How well do first-principles methods describe RbNaMgP2O7 (Pna21)?

### Volume
| source | value | notes |
|---|---|---|
| experiment | 15.06 Å³/atom | 298 K, diffraction |
| r²SCAN | 14.97 Å³/atom | calculated |